{"compound": "monoclinic HfTiSnS6", "space_group": "No. 8", "system": "2D sheet, number of layers: 3", "method": "r²SCAN", "remark": "doubtful", "ionization potential (IP) [eV]": 6.75}
{"compound": "(010)-oriented orthorhombic ordered Si0.5Ge0.5O2 surface", "space_group": "No. 65", "system": "slab thickness = 9.2 Å", "method": "GGA-PBEsol", "ionization potential (IP) [eV]": 7.56}
{"compound": "(10-10)-oriented trigonal Cs3ClBr2 surface", "space_group": "No. 164", "system": "slab thickness = 17.4 Å", "method": "HSE", "ionization potential (IP) [eV]": 5.45}
{"compound": "TlCdSbBr6", "space_group": "P312", "system": "(11-20) surface, 10.7 Å film", "method": "r²SCAN", "ionization potential (IP) [eV]": 6.83}
{"compound": "(010)-oriented monoclinic Rb2SnZn2Te4 surface", "space_group": "No. 12", "system": "slab thickness = 8.9 Å", "method": "HSE", "ionization potential (IP) [eV]": 4.40}
{"compound": "TaWReS6", "space_group": "Cm", "system": "sheet, 1 layer", "method": "HSE06+D3(BJ)", "ionization potential (IP) [eV]": 6.15}
{"compound": "(100)-oriented monoclinic ordered CuIn0.5Al0.5SSe surface", "space_group": "No. 5", "system": "slab thickness = 13.8 Å", "method": "vdW-DF3-opt2", "ionization potential (IP) [eV]": 4.98}
{"compound": "KHBr2", "space_group": "I4/mcm", "system": "(100) surface, 10.9 Å film", "method": "HISS+SOC", "ionization potential (IP) [eV]": 7.65}
{"compound": "(100)-oriented orthorhombic Ag2HgSI2 surface", "space_group": "No. 36", "system": "slab thickness = 6.8 Å", "method": "GGA-PBEsol", "ionization potential (IP) [eV]": 5.75}
{"compound": "(100)-oriented tetragonal Rb2UO4 surface", "space_group": "No. 139", "system": "slab thickness = 6.5 Å", "method": "r²SCAN", "ionization potential (IP) [eV]": 3.06}
{"compound": "IrAsTe", "system": "slab cut parallel to the (010) plane, approximately 12 Å thick, with S on the outermost Te sites", "method": "HSE", "ionization potential (IP) [eV]": 5.94}
{"compound": "LaAgO", "space_group": "P4/nmm", "system": "(100) surface, 8.0 Å film", "method": "HISS+SOC", "ionization potential (IP) [eV]": 2.49}
{"compound": "(11-20)-oriented rhombohedral ordered Sn0.25Ge0.75 surface", "space_group": "No. 160", "system": "H-terminated 8.3 Å slab", "method": "GGA-PBEsol", "ionization potential (IP) [eV]": 4.45}
{"compound": "trigonal Sn3S5Se", "space_group": "No. 157", "system": "2D sheet, number of layers: 1", "method": "rVV10", "remark": "doubtful", "ionization potential (IP) [eV]": 6.67}
{"compound": "Sr2Sn", "space_group": "Pnma", "system": "(001) surface, 20.0 Å film", "method": "r2SCAN+D3(BJ)", "ionization potential (IP) [eV]": 2.54}
{"compound": "ZnBi2F12", "system": "point defect O(F) (site 2 of 6) in a sheet, 8.33% O doping", "method": "HLE16", "remark": "doubtful", "ionization potential (IP) [eV]": 11.89}
{"compound": "orthorhombic WSSe", "space_group": "No. 51", "system": "2D sheet, number of layers: 1", "method": "TASK", "ionization potential (IP) [eV]": 5.44}
{"compound": "CsHS", "space_group": "I4/m", "system": "(101) surface, 12.0 Å film", "method": "GGA-PBEsol", "ionization potential (IP) [eV]": 4.39}
{"compound": "(110)-oriented m-LaNbO4 surface", "system": "slab thickness = 14.6 Å", "method": "r²SCAN", "ionization potential (IP) [eV]": 5.28}
{"compound": "(100)-oriented orthorhombic ordered In0.8Al0.2As0.4Sb0.6 surface", "space_group": "No. 44", "system": "slab thickness = 8.9 Å", "method": "HSE", "ionization potential (IP) [eV]": 4.97}
{"compound": "InGaAlAs3", "space_group": "P3m1", "system": "(11-20) surface, 10.3 Å film", "method": "DFT-LDA", "ionization potential (IP) [eV]": 5.24}
{"compound": "monoclinic MgSn3O4", "space_group": "No. 12", "system": "2D sheet, number of layers: 2", "method": "HSEsol", "ionization potential (IP) [eV]": 5.08}
{"compound": "ordered In0.5Ga0.5N", "system": "slab cut parallel to the (100) plane, ~8 Å thick ({11-20} of the parent hexagonal lattice)", "method": "GGA-PBEsol", "ionization potential (IP) [eV]": 5.45}
{"compound": "(001)-oriented cubic FeSeS surface", "space_group": "No. 198", "system": "slab thickness = 11.0 Å", "method": "r2SCAN+rVV10", "ionization potential (IP) [eV]": 5.20}
{"compound": "monoclinic Hf2TiS4Se2", "space_group": "No. 12", "system": "2D sheet, number of layers: 1", "method": "HSE12s", "ionization potential (IP) [eV]": 6.38}
{"compound": "rhombohedral ZrS2", "space_group": "No. 166", "system": "2D sheet, number of layers: 4", "method": "HSE06+D3", "ionization potential (IP) [eV]": 7.06, "expt.": "ZrS2 (P-3m1): ionisation energy = 6.9 eV (single crystal, (001) face, photoemission threshold)"}
{"compound": "KTlI2", "space_group": "R-3m", "system": "(11-20) surface, 12.3 Å film", "method": "r²SCAN", "ionization potential (IP) [eV]": 5.36}
{"compound": "TiMnO4", "space_group": "I-4m2", "system": "(100) surface, 7.4 Å film", "method": "HSE", "ionization potential (IP) [eV]": 7.85}
{"compound": "(001)-oriented monoclinic ScGa2AlO6 surface", "space_group": "No. 15", "system": "slab thickness = 10.3 Å", "method": "DFT-LDA", "ionization potential (IP) [eV]": 6.84}
{"compound": "InAl4As3Sb2", "space_group": "Imm2", "system": "(010) surface, 4.2 Å film", "method": "GGA-PBEsol", "ionization potential (IP) [eV]": 5.06}
{"compound": "(001)-oriented monoclinic ZnSb2 surface", "space_group": "No. 14", "system": "slab thickness = 8.6 Å", "method": "HSE", "ionization potential (IP) [eV]": 4.83}
{"compound": "(11-20)-oriented trigonal RbTlZn2Sb2 surface", "space_group": "No. 164", "system": "slab thickness = 6.8 Å", "method": "HSE", "ionization potential (IP) [eV]": 3.95}